Simulation summary

Hg2CdTe2S (Cmc21) by HSE => computed band gap E$_g$ 0.66 eV
barium tellurite (P2$_1$/m, No. 11) by r²SCAN => D$_{calc}$ 5.54 g cm⁻³, energy relative to the most stable decomposition products -27 meV per atom, cohesive energy 4.66 eV per atom
TbSb$_3$Te$_6$ (P2$_1$/m, No. 11) by r²SCAN+rVV10 => formation energy per atom -0.49 eV per atom
thallium calcium chloride (Cmcm, No. 63) by r²SCAN+rVV10 => magnetization M 0.00 μ_B/atom
LiIn$_3$As$_2$S$_2$ (P$\bar{4}$m2, No. 115) by r²SCAN => atomic volume 25.5 A^3/atom
PaGe$_3$ (Pm$\bar{3}$m, No. 221) by r²SCAN+rVV10 => D$_{calc}$ 9.79 g cm⁻³, energy relative to the most stable decomposition products -65 meV per atom, cohesive energy 5.20 eV per atom, total density of states (TDOS) at E$_F$ 0.63 per eV per atom
ZrNb$_5$C$_6$ (C2/m, No. 12), Cl interstitial by r²SCAN => ΔM$_{tot}$ of the cell on adding one Cl atom 0.00 μB
Sc$_4$SeS$_4$ (C2/m, No. 12) by r²SCAN+rVV10 => magnetization M 0.00 μ_B/atom
KUVO$_6$ (P2$_1$/c, No. 14) by r²SCAN => magnetization M 0.00 μ_B/atom
PbCu$_2$O$_2$ (C2/c, No. 15) by r²SCAN => atomic volume 15.0 A^3/atom [experimental value: volume = 15.08 Å³/atom (diffraction)]
(001)-oriented ScPd$_5$P surface (P4/mmm, No. 123) by r²SCAN => surface energy 1.40 J/m^2
MgHgSnSe4 (I-4) by r²SCAN+rVV10 => G-modulus 16 GPa, E-modulus 41 GPa
(112)-oriented MnPd$_5$Si surface (P4/mmm, No. 123) by r²SCAN => ΔE_CO* (r2SCAN) -1.601 eV
BaAuAl$_2$Ge (I4mm, No. 107) by r²SCAN => formation energy per atom -0.61 eV per atom
(010)-oriented Mg$_2$Rh$_3$Ga surface (Cmmm, No. 65) by RPBE => ΔE_O (RPBE) -0.01 eV, ΔE_CO* (RPBE) -1.93 eV, O adsorption energy minus CO adsorption energy (RPBE) 1.92 eV
ThTiO4 (I41/amd) by r²SCAN+rVV10 => formation energy per atom -3.76 eV per atom